First-principles data

Q: What does MACE-MPA-0 (machine-learned potential) give for orthorhombic intermetallic TaLi2 [Cmmm]?
A: The ΔE_f is 0.40 eV atom⁻¹.

Q: What does DFT-PBEsol give for cubic perovskite strontium titanium oxide (Pm-3m starting model)?
A: The arithmetic mean of the Voigt and Reuss shear moduli is 117.4 GPa, the VRH Young's modulus is 290.6 GPa, the elastic modulus C11 is 348.5 GPa, the elastic modulus C12 is 103.0 GPa and the elastic modulus C44 is 114.0 GPa.
As measured, it has a shear modulus of 116.8 GPa, a Young's modulus of 285 GPa, a C11 of 322 GPa (cubic perovskite, resonant ultrasound spectroscopy), a C12 of 102.5 GPa (single crystal, 293 K, ultrasonic) and a C44 of 122 GPa (cubic perovskite).

Q: What does DFT-PBE give for hexagonal titanium aluminum nitride (Ti2AlN) [P6_3/mmc] ((0001) plane strained biaxially by -2.4%)?
A: The volume per atom is 12.8 Å³/atom.

Task: estimate the revPBE result for Au2Pb [Fd-3m].
Answer: volume per atom 22.9 Å³/atom
Measurements on it find a volume of 20.75 Å³/atom (diffraction).

Task: estimate the PET-OMat-S (machine-learned potential) result for orthorhombic hafnium zirconium tantalum oxide (Hf2ZrTaO8) [Amm2] ([010] axis strained uniaxially by -1.5%).
Answer: total energy per atom referenced to zero strain 1.704 meV atom⁻¹ and applied uniaxial stress (σ > 0 for tension) -3.296 GPa

Q: What does DFT-PBE give for trigonal InSbNAs [P3m1]?
A: The volume per atom is 23.4 Å³/atom.

Q: What does LAK give for monoclinic titanium niobium nitride (Ti4NbN5) [C2/m]?
A: The density of states within about 0.2 eV of the Fermi energy is 0.408 states/eV per atom.

Q: What does DFT (LDA) give for tetragonal ordered In0.5Al0.5P [P-4m2] ([001] axis strained uniaxially by -3%)?
A: The calculated minimum direct energy gap is 1.605 eV.
Experiment gives In0.5Al0.5P (zincblende random alloy, F-43m) a smallest direct gap of 2.6 eV (film, low-temperature optical absorption).

Task: estimate the DFT-PBEsol result for orthorhombic strontium hafnium ruthenium germanide (SrHfRu2Ge2) [Pmn2_1] ([010] axis strained uniaxially by +1%).
Answer: calculated E_g 0.00 eV

Task: estimate the DFT-PBEsol result for tetragonal FeCuBaYO5 [P4mm] ((001) plane strained biaxially by -1.2%).
Answer: out-of-plane strain ε_⊥ for the (001) orientation 1.515 %

Q: What does DFT (LDA) give for Tl2PbSnF6 [P4/mmm]?
A: The harmonic mean of the directional hole effective masses is 0.261 m_0.

Q: What does DFT-PBE give for monoclinic tin silicide (Sn5Si6) [C2/c] (external pressure of 8 GPa)?
A: The volume per atom is 20.3 Å³/atom.

Task: estimate the DFT-PBE result for monoclinic niobium platinum sulfide (NbPtS4) [P2/m] (remark: doubtful: it includes the strain energy of another functional's geometry).
Answer: ΔE_f -0.62 eV atom⁻¹

Q: What does DFT-PBEsol give for monoclinic hafnium tantalum niobium carbide (HfTa2Nb2C5) [Cm] ((001) plane strained biaxially by +1.6%)?
A: The d_max from Nb to its first coordination shell is 2.286 Å and the out-of-plane strain ε_⊥ for the (001) orientation is -0.792 %.

Task: estimate the HSE06@PBE result for monoclinic strontium lead tin oxide (Sr2PbSnO6) [C2/m] (with the lattice vectors of Ba2PbSnO6).
Answer: calculated E_g 1.36 eV

Task: estimate the WC result for rhombohedral nickel zinc titanium oxide (NiZnTi2O6) [R3] (remark: doubtful).
Answer: conduction-band effective mass 2.82 m_0